Calculated properties

DFT-PBEsol predicts that CuCr4AlSe8 (#216) has a lattice constant a of 10.37 Å, a density of 5.543 g/cm³, a mean distance to the nearest neighbour of 2.422 Å, a shortest distance from Al to its first shell of neighbours of 2.413 Å and a longest distance from Al to its first shell of neighbours of 2.413 Å.
rev-vdW-DF2 gives CoNiCl6 (P-31m) a lattice constant a of 5.883 Å, a lattice constant c of 5.640 Å, a density of 3.244 g/cm³, a mean distance to the nearest neighbour of 2.244 Å, a shortest distance from Co to its first shell of neighbours of 2.238 Å and a longest distance from Co to its first shell of neighbours of 2.238 Å.
DFT-r2SCAN gives YSc2Al2N5 (#12) ((001) in-plane biaxial strain of -1%) a lattice constant a of 5.368 Å, a lattice constant b of 15.58 Å, a lattice constant c of 5.430 Å, a density of 4.686 g/cm³, a mean distance to the nearest neighbour of 2.127 Å and a shortest distance from Sc to its first shell of neighbours of 2.171 Å.
DFT-PBEsol predicts that LaNiSb (#194) has a lattice constant a of 4.368 Å, a lattice constant c of 8.332 Å, a density of 7.705 g/cm³ and a mean distance to the nearest neighbour of 2.771 Å. As measured, LaNiSb (P63/mmc) has a = 4.406, c = 8.396 Å (X-ray powder diffraction).
r2SCAN+rVV10 gives Zr5Se8Te2 (P3m1) (-2% biaxial strain in the (0001) plane) a lattice constant a of 3.750 Å, a lattice constant c of 31.95 Å, a density of 5.731 g/cm³, a mean distance to the nearest neighbour of 2.706 Å, a shortest distance from Se to its first shell of neighbours of 2.657 Å and a longest distance from Se to its first shell of neighbours of 2.688 Å.
DFT-HSE06 predicts that Al2SSe2 (Cc) (+1% uniaxial strain along [001]) has a lattice constant a of 11.71 Å, a lattice constant b of 6.633 Å, a lattice constant c of 7.424 Å, a density of 3.300 g/cm³, a mean distance to the nearest neighbour of 2.280 Å and a shortest distance from Al to its first shell of neighbours of 2.182 Å.
DFT-r2SCAN gives Sn2Si4C5Ge (#25) a lattice constant a of 3.351 Å, a lattice constant b of 10.21 Å, a lattice constant c of 4.745 Å, a density of 4.934 g/cm³, a mean distance to the nearest neighbour of 1.990 Å and a shortest distance from Ge to its first shell of neighbours of 2.227 Å.
DFT-PBEsol predicts that RbMnSb (#129) has a lattice constant a of 4.565 Å, a lattice constant c of 8.561 Å, a density of 4.879 g/cm³ and a mean distance to the nearest neighbour of 3.000 Å. As measured, it has a = 4.717 Å (powder, 9.9 K, neutron diffraction).
r2SCAN+rVV10 gives Sn5Se6 (R-3m) a lattice constant a of 4.108 Å, a lattice constant c of 60.16 Å, a density of 6.047 g/cm³, a mean distance to the nearest neighbour of 2.835 Å, a shortest distance from Sn to its first shell of neighbours of 2.767 Å and a longest distance from Sn to its first shell of neighbours of 3.165 Å.
DFT-r2SCAN gives Co2AlSi2 (P-3m1) (-1% biaxial strain in the (0001) plane) a lattice constant a of 3.852 Å, a lattice constant c of 4.608 Å, a density of 5.636 g/cm³, a mean distance to the nearest neighbour of 2.270 Å, a shortest distance from Al to its first shell of neighbours of 2.348 Å and a longest distance from Al to its first shell of neighbours of 2.348 Å.
DFT-r2SCAN predicts that Ta5Ga3 (#140) ((110) in-plane biaxial strain of -0.8%) has a lattice constant a of 10.20 Å, a lattice constant c of 5.055 Å, a density of 14.07 g/cm³, a mean distance to the nearest neighbour of 2.652 Å, a shortest distance from Ga to its first shell of neighbours of 2.527 Å and a longest distance from Ga to its first shell of neighbours of 2.931 Å. As measured, unstrained Ta5Ga3 (I4/mcm) has a = 10.22, c = 5.112 Å (single crystal, 293 K, single-crystal X-ray diffraction).
DFT-PBEsol gives CaCoSb2 (#129) (under 8 GPa) a lattice constant a of 4.156 Å, a lattice constant c of 9.233 Å, a density of 7.133 g/cm³, a mean distance to the nearest neighbour of 2.736 Å, a shortest distance from Sb to its first shell of neighbours of 2.475 Å and a longest distance from Sb to its first shell of neighbours of 3.156 Å.
DFT-r2SCAN gives In3Al2N4As (#44) ((001) in-plane biaxial strain of +0.8%) a lattice constant a of 3.453 Å, a lattice constant b of 3.608 Å, a lattice constant c of 24.89 Å, a density of 5.671 g/cm³, a mean distance to the nearest neighbour of 2.082 Å and a shortest distance from In to its first shell of neighbours of 2.159 Å.
DFT-r2SCAN gives CdHgZn3Se5 (Imm2) (+1% biaxial strain in the (001) plane) a lattice constant a of 4.164 Å, a lattice constant b of 4.165 Å, a lattice constant c of 29.24 Å, a density of 5.921 g/cm³, a mean distance to the nearest neighbour of 2.510 Å and a shortest distance from Cd to its first shell of neighbours of 2.643 Å.
DFT-PBEsol gives NpSn3 (P4/mmm) a lattice constant a of 4.586 Å, a lattice constant c of 4.534 Å, a density of 10.33 g/cm³, a mean distance to the nearest neighbour of 3.224 Å, a shortest distance from Np to its first shell of neighbours of 3.224 Å and a longest distance from Np to its first shell of neighbours of 3.243 Å.
DFT-r2SCAN gives La2CoNiCu2Si4 (#99) a lattice constant a of 4.117 Å, a lattice constant c of 9.707 Å, a density of 6.406 g/cm³, a mean distance to the nearest neighbour of 2.524 Å, a shortest distance from Cu to its first shell of neighbours of 2.448 Å and a longest distance from Cu to its first shell of neighbours of 2.475 Å.